Computed values

FeCl2F (Pnna) by r2SCAN+U → volume 19.5 A^3/atom
Ca2Rh3GaGe4 (P-4m2) by r2SCAN → volume 18.2 A^3/atom
VRh4Ga3 (P4/mmm) by r2SCAN → volume 13.7 A^3/atom
Y5ZrZn6 (Cmmm) by r2SCAN → volume 21.8 A^3/atom
Rh5IrGa6 (Immm) by r2SCAN → volume 13.6 A^3/atom
Ca4Fe3CrO10 (P21/c) by r2SCAN+U → volume 12.3 A^3/atom
KTaS4 (C2/c) by r2SCAN+rVV10 → volume 25.7 A^3/atom
La6PtSn2 (P-62m) by r2SCAN → volume 32.3 A^3/atom
DyPaMoO6 (P42nm) by r2SCAN → volume 13.9 A^3/atom
Na6MnSe4 (P63mc) by r2SCAN+rVV10 → volume 24.4 A^3/atom [expt.: volume 25.35 Å³/atom (diffraction)]
NiVO3 (P-1) by r2SCAN+U → volume 9.8 A^3/atom
Cu2AsF6 (C2/c) by r2SCAN+U+rVV10 → volume 13.2 A^3/atom
Cs2EuP4O12 (I-4) by r2SCAN → volume 16.9 A^3/atom
TaRhPt2 (I4/mmm) by r2SCAN → volume 15.2 A^3/atom
CaAg2Bi2 (P21/m) by r2SCAN+rVV10 → volume 27.0 A^3/atom
Fr2NaPbF6 (Fm-3m) by r2SCAN → volume 19.6 A^3/atom
BaFeBP2O9 (P-1) by r2SCAN+U → volume 12.3 A^3/atom
AgCr2S4 (P2/m) by r2SCAN → volume 18.6 A^3/atom
Tl3Mn2GeCl9 (P-3m1) by r2SCAN+U+rVV10 → volume 25.8 A^3/atom
Y2Pt6Ge (C2/m) by r2SCAN → volume 18.0 A^3/atom
Ag2SiF7 (C2/c) by r2SCAN+rVV10 → volume 12.0 A^3/atom
ThRhGeH (P4/nmm) by r2SCAN → volume 16.1 A^3/atom
Ca6Cu16N (Im-3m) by r2SCAN → volume 15.5 A^3/atom
Rb3KTl4Cl8 (R-3m) by r2SCAN+rVV10 → volume 33.1 A^3/atom
Ta3W (P2/m) by r2SCAN → volume 17.4 A^3/atom
Gd(SH)3 (P63/m) by r2SCAN → volume 16.1 A^3/atom
KOsF8 (P4/nmm) by r2SCAN → volume 13.3 A^3/atom
KZr4S8 (R-3m) by r2SCAN+rVV10 → volume 27.2 A^3/atom
FrLiPo (P4/nmm) by r2SCAN+rVV10 → volume 38.1 A^3/atom
DyAg5F8 (I-4) by r2SCAN → volume 13.6 A^3/atom
MgP3O9 (Cc) by r2SCAN → volume 12.7 A^3/atom
CsHgPaBr6 (P-31c) by r2SCAN+rVV10 → volume 40.5 A^3/atom